Simulation summary

When Co3Rh (space group P-6m2) is calculated with PBE, the unit-cell edge length a is 2.591 angstrom, the c lattice constant is 8.197 angstrom, the density is 9.744 g/cc, the mean nearest-neighbour distance is 2.499 angstrom and the mean interatomic distance between rhodium and its 12 nearest neighbouring atoms is 2.599 angstrom.

We ran PBEsol on the point defect I_Te (site 6 of 7) in Bi2Sb4Se2Te7 (space group Cm) (x_I = 7.14%) and found that its unit-cell edge length a is 22.20 angstrom, its lattice parameter b is 4.279 angstrom, its c lattice constant is 10.30 angstrom, its ⟨d_NN⟩ (dopant site, 3-fold coordination) is 3.210 angstrom and its volumetric strain based on volume per atom is 1.992 %.

When Ru substituting for Co in B2 CoFe (space group Pm-3m) (12.5% Ru) is calculated with PBE, the unit-cell edge length a is 2.864 angstrom, the ⟨d_NN⟩ (dopant site, 8-fold coordination) is 2.515 angstrom and the volumetric strain based on volume per atom is 2.365 %.

We ran PBE on MgRuSn4 (space group I4/mcm) and found that its unit-cell edge length a is 6.851 angstrom and its c lattice constant is 11.39 angstrom. Experiment gives it a = 6.747, c = 11.181 Å (diffraction).

When Cd3Se2Te (space group P3m1) is calculated with PBEsol, the unit-cell edge length a is 4.404 angstrom, the c lattice constant is 10.79 angstrom, the density is 5.707 g/cc, the mean nearest-neighbour distance is 2.663 angstrom and the closest atom–atom distance is 2.627 angstrom.

When the point defect As_Se (site 3 of 6) in MoWTeSe3 (space group P1) (sublattice concentration 1/12) is calculated with r2SCAN+rVV10, the unit-cell edge length a is 3.376 angstrom, the lattice parameter b is 5.832 angstrom, the c lattice constant is 13.67 angstrom, the ⟨d_NN⟩ (dopant site, 3-fold coordination) is 2.506 angstrom and the volumetric strain based on volume per atom is -0.828 %.

We ran PBEsol on Ga2CuLiS4 (space group Fmm2) and found that its unit-cell edge length a is 7.445 angstrom, its lattice parameter b is 7.447 angstrom, its c lattice constant is 11.04 angstrom, its density is 3.672 g/cc, its mean nearest-neighbour distance is 2.298 angstrom and its mean interatomic distance between copper and its 4 nearest neighbouring atoms is 2.278 angstrom.

We ran r2SCAN on Ti3HfN4 (space group Cmmm) and found that its unit-cell edge length a is 6.100 angstrom, its lattice parameter b is 8.631 angstrom and its c lattice constant is 3.060 angstrom.

We ran PBE+D3(BJ) on 1T-niobium disulfide (biaxially strained by +1% in the (0001) plane) and found that its unit-cell edge length a is 3.350 angstrom and its c lattice constant is 5.716 angstrom. Experiment gives NbS2 (P-3m1) a = 3.42, c = 5.938 Å (film, 293 K, synchrotron powder XRD).

When NiCo2S4 (space group Fd-3m) is calculated with r2SCAN, the unit-cell edge length a is 9.293 angstrom. Experiment gives NiCo2S4 (Fd-3m) a = 9.392 Å (powder).

We ran PBE on the point defect Ir_Pt (4-fold site) in Pt2LaGeSi (space group P4/nmm) (x_Ir = 25%) and found that its unit-cell edge length a is 4.276 angstrom, its c lattice constant is 10.30 angstrom, its ⟨d_NN⟩ (dopant site, 4-fold coordination) is 2.563 angstrom and its volumetric strain based on volume per atom is -1.590 %.

We ran PBE on Hg substituting for Ga (site 6 of 6) in Ga3P2As (space group Cm) (16.7% Hg) and found that its unit-cell edge length a is 13.32 angstrom, its lattice parameter b is 3.955 angstrom, its c lattice constant is 11.36 angstrom, its ⟨d_NN⟩ (dopant site, 4-fold coordination) is 2.549 angstrom and its volumetric strain based on volume per atom is 3.347 %.

We ran PBEsol on hcp lead and found that its unit-cell edge length a is 3.440 angstrom, its c lattice constant is 5.854 angstrom, its density is 11.47 g/cc, its mean nearest-neighbour distance is 3.440 angstrom and its closest atom–atom distance is 3.440 angstrom. In experiments on it, a = 3.48, c = 5.59 Å (diffraction). In experiments on Pb (Fm-3m), the density is 11.3 g/cm³ (300 K).

We ran PBE on Al4InP5 (space group Cm) and found that its unit-cell edge length a is 6.848 angstrom, its lattice parameter b is 3.954 angstrom and its c lattice constant is 16.33 angstrom.

We ran PBEsol on NbV2TiSi4 (space group Pmm2) (remark: doubtful) and found that its unit-cell edge length a is 3.067 angstrom, its lattice parameter b is 7.922 angstrom and its c lattice constant is 4.635 angstrom.

When Ga4PAs3 (space group Amm2) (biaxially strained by -1.5% in the (001) plane) is calculated with PBEsol, the unit-cell edge length a is 3.905 angstrom, the lattice parameter b is 7.806 angstrom and the c lattice constant is 11.34 angstrom.

When the point defect As_Se (10-fold site) in Y2Se2HI (space group Pmm2) (sublattice concentration 1/8) is calculated with PBEsol, the unit-cell edge length a is 3.788 angstrom, the lattice parameter b is 3.896 angstrom, the c lattice constant is 9.331 angstrom, the ⟨d_NN⟩ (dopant site, 10-fold coordination) is 2.945 angstrom and the volumetric strain based on volume per atom is -1.349 %.

We ran r2SCAN on NbK3O8 (space group I-42m) and found that its unit-cell edge length a is 6.815 angstrom and its c lattice constant is 7.745 angstrom. In experiments on it, a = 6.79, c = 7.88 Å (K3CrO8 type).

When MgSb2 (space group P21/m) is calculated with PBEsol, the unit-cell edge length a is 4.579 angstrom, the lattice parameter b is 4.032 angstrom, the c lattice constant is 8.443 angstrom, the density is 5.713 g/cc, the mean nearest-neighbour distance is 2.929 angstrom and the ∠(a, c) of the conventional cell is 93.04 deg.

We ran r2SCAN on the point defect Pb_Sb (4-fold site) in K2Sb4S7 (space group C2/c) (sublattice concentration 1/8) and found that its unit-cell edge length a is 10.36 angstrom, its lattice parameter b is 7.900 angstrom, its c lattice constant is 17.88 angstrom, its ⟨d_NN⟩ (dopant site, 4-fold coordination) is 2.856 angstrom and its volumetric strain based on volume per atom is 0.131 %.

We ran PBEsol on Rh3Si2 (space group P-3m1) (biaxially strained by -1% in the (0001) plane) and found that its unit-cell edge length a is 3.918 angstrom and its c lattice constant is 5.101 angstrom.

When the point defect As_Ge in GeSi7 (space group Amm2) (sublattice concentration 1/4) is calculated with PBE, the unit-cell edge length a is 3.894 angstrom, the lattice parameter b is 7.780 angstrom, the c lattice constant is 10.99 angstrom, the ⟨d_NN⟩ (dopant site, 4-fold coordination) is 2.447 angstrom and the volumetric strain based on volume per atom is -0.341 %.

We ran PBE+D3(BJ) on the point defect Fe_Mo (site 3 of 4) in Mo4S7Se (space group P3m1) (sublattice concentration 1/16) and found that its unit-cell edge length a is 3.162 angstrom, its c lattice constant is 24.30 angstrom, its ⟨d_NN⟩ (dopant site, 6-fold coordination) is 2.376 angstrom and its volumetric strain based on volume per atom is -0.308 %.

We ran PBEsol on stage-1 LiC6 (biaxially strained by -3% in the (0001) plane) and found that its unit-cell edge length a is 4.180 angstrom and its c lattice constant is 3.653 angstrom. Measurements on unstrained LiC6 (first-stage graphite intercalation compound, P6/mmm) find a = 4.305, c = 3.706 Å.

When the point defect Sb_Te (site 5 of 5) in ZnCd4Te5 (space group Cm) (sublattice concentration 1/15) is calculated with PBEsol, the unit-cell edge length a is 7.835 angstrom, the lattice parameter b is 4.529 angstrom, the c lattice constant is 18.73 angstrom, the ⟨d_NN⟩ (dopant site, 4-fold coordination) is 2.691 angstrom and the volumetric strain based on volume per atom is -0.253 %.

When wurtzite AlAs (space group P63mc) is calculated with PBEsol, the unit-cell edge length a is 4.010 angstrom and the c lattice constant is 6.581 angstrom.

When the point defect La_Ba in cubic perovskite lithium barium fluoride (sublattice concentration 1/8) is calculated with PBE, the unit-cell edge length a is 4.028 angstrom, the ⟨d_NN⟩ (dopant site, 12-fold coordination) is 2.747 angstrom and the volumetric strain based on volume per atom is -1.251 %.

We ran PBEsol on the point defect Ti_Al in AlGaLi2O4 (space group C2221) (x_Ti = 12.5%) and found that its unit-cell edge length a is 7.425 angstrom, its lattice parameter b is 7.472 angstrom, its c lattice constant is 6.315 angstrom, its ⟨d_NN⟩ (dopant site, 4-fold coordination) is 1.876 angstrom and its volumetric strain based on volume per atom is 1.144 %.

When a vanadium-on-Hf substitution in HfTeF2 (space group P4/mmm) (sublattice concentration 1/8) is calculated with PBEsol, the unit-cell edge length a is 4.096 angstrom, the c lattice constant is 5.482 angstrom, the ⟨d_NN⟩ (dopant site, 4-fold coordination) is 2.024 angstrom and the volumetric strain based on volume per atom is -1.618 %.

We ran PBEsol on Bi2AgS3Br (space group P21/m) and found that its unit-cell edge length a is 7.706 angstrom, its lattice parameter b is 3.981 angstrom, its c lattice constant is 10.86 angstrom, its density is 7.149 g/cc, its mean nearest-neighbour distance is 2.716 angstrom and its ∠(a, c) of the conventional cell is 101.9 deg.

We ran PBEsol on S substituting for P in SrZnPF (space group P4/nmm) (1 in 8) and found that its unit-cell edge length a is 4.033 angstrom, its c lattice constant is 8.741 angstrom, its ⟨d_NN⟩ (dopant site, 4-fold coordination) is 2.552 angstrom and its volumetric strain based on volume per atom is 0.374 %.

We ran PBEsol on zinc sulfide (space group Cm) and found that its unit-cell edge length a is 6.562 angstrom, its lattice parameter b is 3.789 angstrom and its c lattice constant is 15.64 angstrom.